Computed values

Calculations on a sheet of Se2 Te2 V1 Zr1 (both in-plane lattice constants changed by +1.6%) with PW91 yield a calculated electronic band gap of 0.00 eV.
Calculations on MgBi2SnO6 [Cm] with BLYP yield a calculated electronic band gap of 2.66 eV.
With PBE0@PBE, we obtain for orthorhombic F3 Li1 Zn1 [Cmcm] (under 16 GPa pressure) a calculated electronic band gap of 8.13 eV.
With optB88-vdW, we obtain for monoclinic Hg3 Mg1 S3 Se1 [Pm] (-2% (001) biaxial strain) a calculated electronic band gap of 0.18 eV.
With HSE06@PBE, we obtain for Li2TaNbO6 [R3] a calculated electronic band gap of 5.44 eV.
Calculations on trigonal Al3 As1 N1 P1 [P3m1] (+2% (0001) biaxial strain) with PBEsol0 yield a calculated electronic band gap of 0.80 eV.
Calculations on tetragonal Co2 Ge1 Si1 [P4/mmm] (-1% [110] uniaxial strain) with r2SCAN meta-GGA yield a calculated electronic band gap of 0.00 eV.
Calculations on rhombohedral aluminum carbide with GW (G0W0 from PBEsol) yield a calculated electronic band gap of 2.12 eV. As measured, it has a band gap of 3.0 eV (approximate value).
With mBJ, we obtain for monoclinic Li2HfO3 (lithium hafnate) [C2/m] (+3% (001) biaxial strain, out-of-plane dimension fixed) a calculated electronic band gap of 5.84 eV.
Calculations on Cd6HgTe7 [R3m] (+3% uniaxial strain along [0001]) with revTPSS yield a calculated electronic band gap of 0.32 eV.
Calculations on cubic Al4 As1 P3 [P-43m] (-0.75% (111) biaxial strain) with GW (G0W0 from PBE) yield a calculated electronic band gap of 1.87 eV.
With r2SCAN meta-GGA, we obtain for La2Rh2Li [P4/mbm] a calculated electronic band gap of 0.00 eV.
Calculations on TiSiC2 [R3m] (+1% uniaxial strain along [0001]) with PW91 yield a calculated electronic band gap of 1.25 eV.
With DFT (PBEsol), we obtain for rock-salt BaO [Fm-3m] a calculated electronic band gap of 1.88 eV. In the lab, BaO (Fm-3m) shows a band gap of 4.0 eV (rocksalt).
With PBE+D3, we obtain for SnGe3 [R3m] a calculated electronic band gap of 0.00 eV.
Calculations on tetragonal Cd1 O2 Sn1 [P4mm] (under 3 GPa pressure) with HSE06@PBE yield a calculated electronic band gap of 0.81 eV.
With AM05, we obtain for hexagonal Al1 Ge1 Sr1 [P-6m2] a calculated electronic band gap of 0.00 eV. Experimentally, it has a band gap of 0 eV (a metal, no gap).
Calculations on trigonal Ga3 In1 S1 Se3 [P3m1] with HSE06@PBE yield a calculated electronic band gap of 1.40 eV.
Calculations on corundum V2O3 [R-3c] (at 15 GPa) with DFT-LDA yield a calculated electronic band gap of 0.00 eV. In the lab, V2O3 (phase not stated) at ambient pressure shows a band gap of 0.6 eV (approximate, insulating phase below about 150 K).
With HSE06@PBE, we obtain for rhombohedral Al1 In1 Sb2 [R3m] (under 1 GPa pressure) a calculated electronic band gap of 0.93 eV.
With HSE06@PBE, we obtain for tetragonal Ca1 O4 Zn3 [I-42m] a calculated electronic band gap of 3.16 eV.
Calculations on tetragonal Bi1 Li1 O6 Pb2 [P4/mmm] (in the LiBiHf2O6 lattice) with HSE06 hybrid DFT yield a calculated electronic band gap of 0.94 eV.
With DFT (PBE), we obtain for orthorhombic Nb1 O6 Pb2 Sc1 [Pmm2] a calculated electronic band gap of 2.34 eV. In experiments on Nb1 O6 Pb2 Sc1 (alloy, Pm-3m), the band gap is 3.2 eV (optical absorption edge).
With DFT (PBE), we obtain for alpha-bismuth ferrite (-1.6% [0001] uniaxial strain) (remark: not the ground state) a calculated electronic band gap of 0.00 eV.